First-principles data

According to PET-MAD-S 1.6 (machine-learned potential), Bi2Ca2SSr2 [I4/mmm] (-1.5% [001] uniaxial strain) has a lowest zone-centre optic mode frequency (negative when imaginary) of 48.74 1/cm.

At the HSE06 level, AgRu7 [P4/mmm] (with the lattice vectors of AgCu7) shows a lowest zone-centre optic mode frequency (negative when imaginary) of 97.34 1/cm.

At the PBEsol level, lithium hydride [R3m] ((0001)-plane biaxial strain: -3%) shows a lowest zone-centre optic mode frequency (negative when imaginary) of 236.7 1/cm, an average ε∞ of 4.456, a long-wavelength index of refraction (isotropic average) of 2.111 and an optical anisotropy Δn (ne − no) of 0.043. Experiment gives unstrained LiH (Fm-3m) an electronic permittivity of 3.6 (table mostly at 300 K) and a refractive index of 1.9847 (at 589.2 nm, 298 K, prism refraction).

At the r2SCAN level, Cs3PS3 [R3m] (-0.75% [1-100] uniaxial strain) shows a lowest zone-centre optic mode frequency (negative when imaginary) of 41.18 1/cm, an average ε∞ of 3.698 and a long-wavelength index of refraction (isotropic average) of 1.923.

At the WC level, KRbTe [F-43m] shows a lowest zone-centre optic mode frequency (negative when imaginary) of 87.18 1/cm.

According to PET-OMAD-S (machine-learned potential), Al2N3Sc [I-4m2] (at a pressure of 2.5 GPa) has a lowest zone-centre optic mode frequency (negative when imaginary) of 209.2 1/cm, a Tr(κL)/3 at room temperature of 104.4 W m⁻¹ K⁻¹, a κph(300 K) perpendicular to the c axis of 128.6 W m⁻¹ K⁻¹ and an average κL at room temperature (isotopically pure) of 104.5 W m⁻¹ K⁻¹.

At the PBEsol level, AlB4N5 [I-4] (at 4 GPa) shows a lowest zone-centre optic mode frequency (negative when imaginary) of 453.4 1/cm, a Tr(κL)/3 at room temperature of 200.1 W m⁻¹ K⁻¹, a κph(300 K) perpendicular to the c axis of 200.4 W m⁻¹ K⁻¹, a c-axis lattice thermal conductivity at room temperature of 199.5 W m⁻¹ K⁻¹ and an average κL at room temperature (isotopically pure) of 216.1 W m⁻¹ K⁻¹.

At the PET-MAD-S 1.6 (machine-learned potential) level, GaLiMgZn2 [I-4m2] shows a lowest zone-centre optic mode frequency (negative when imaginary) of 79.02 1/cm.

At the HSE06 level, CaAlF6 [Fm-3m] (-0.75% uniaxial strain along [111]) (remark: doubtful: the cells may be in different spin or electronic states, so their differences needn't come from the stated change) shows a lowest zone-centre optic mode frequency (negative when imaginary) of 41.74 1/cm.

At the PET-OMAD-S (machine-learned potential) level, LuO6Sr2W [C2/m] shows a lowest zone-centre optic mode frequency (negative when imaginary) of 81.17 1/cm.

At the LDA level, InNi2 [Fd-3m] shows a lowest zone-centre optic mode frequency (negative when imaginary) of 73.71 1/cm.

At the SevenNet-l3i5 (machine-learned potential) level, BiGaInP [P3m1] shows a lowest zone-centre optic mode frequency (negative when imaginary) of 46.10 1/cm.

According to r2SCAN, AlGaLi2Se4 [I-42m] has a lowest zone-centre optic mode frequency (negative when imaginary) of 85.77 1/cm.

According to PBEsol, ordered In0.5Ga0.5Bi [P3m1] (remark: metallic, and in good metals electrons carry most of the heat; the lattice part leaves out scattering by electrons, so may be too high) has a lowest zone-centre optic mode frequency (negative when imaginary) of 18.60 1/cm and a c-axis lattice thermal conductivity at room temperature of 1.808 W m⁻¹ K⁻¹.

According to PBEsol, Ba3SrAg4Se6 [Cm] (-1.5% biaxial strain in the (100) plane) has a lowest zone-centre optic mode frequency (negative when imaginary) of 40.05 1/cm.

At the PBEsol level, In3GaTe4 [Cmcm] shows a lowest zone-centre optic mode frequency (negative when imaginary) of -50.99 1/cm.

According to PET-MAD-S 1.6 (machine-learned potential), SrAgSi3 [I4mm] (+2.4% biaxial strain in the (110) plane, other dimensions held) has a lowest zone-centre optic mode frequency (negative when imaginary) of 82.10 1/cm.

According to r2SCAN, Ag2PdPt5 [Immm] (+0.8% [001] uniaxial strain) has a lowest zone-centre optic mode frequency (negative when imaginary) of 73.28 1/cm.

According to r2SCAN, Ga3AlPAs3 [Pmm2] (+1% biaxial strain in the (001) plane) has a lowest zone-centre optic mode frequency (negative when imaginary) of 78.45 1/cm, an average ε∞ of 10.21 and a long-wavelength index of refraction (isotropic average) of 3.195.

According to r2SCAN, FTeY [P6_3mc] has a lowest zone-centre optic mode frequency (negative when imaginary) of 30.84 1/cm, an average ε∞ of 5.892 and a long-wavelength index of refraction (isotropic average) of 2.427.

At the MACE-MPA-0 (machine-learned potential) level, Co4HfSi4Ti [Cmmm] shows a lowest zone-centre optic mode frequency (negative when imaginary) of 89.44 1/cm.

At the r2SCAN level, PtPbBiO6 [P312] (+2.4% biaxial strain in the (0001) plane) shows a lowest zone-centre optic mode frequency (negative when imaginary) of 68.59 1/cm.

At the PBEsol level, scandium oxysulphide [P-3m1] (-4.5% [0001] uniaxial strain) shows a lowest zone-centre optic mode frequency (negative when imaginary) of 203.6 1/cm, a Tr(κL)/3 at room temperature of 17.54 W m⁻¹ K⁻¹, a κph(300 K) perpendicular to the c axis of 18.28 W m⁻¹ K⁻¹, a c-axis lattice thermal conductivity at room temperature of 16.06 W m⁻¹ K⁻¹ and an average κL at room temperature (isotopically pure) of 17.66 W m⁻¹ K⁻¹.

According to r2SCAN, zinc monoselenide [P4_2/mnm] has a lowest zone-centre optic mode frequency (negative when imaginary) of 19.92 1/cm, an average ε∞ of 6.028, a Tr(κL)/3 at room temperature of 8.223 W m⁻¹ K⁻¹, a κph(300 K) perpendicular to the c axis of 7.190 W m⁻¹ K⁻¹, a c-axis lattice thermal conductivity at room temperature of 10.29 W m⁻¹ K⁻¹ and an average κL at room temperature (isotopically pure) of 8.502 W m⁻¹ K⁻¹. Measurements on ZnSe (F-43m) find a thermal conductivity of 0.19 W/(cm K), or 19 W/(m K) (298 K) and a thermal conductivity of 18 W/(m K) (300 K, CVD material). Measurements on ZnSe (cubic, F-43m) find a thermal conductivity of 18 W/(m K) (single crystal). Measurements on ZnSe (phase not stated) find an electronic permittivity of 5.9 (optical dielectric constant).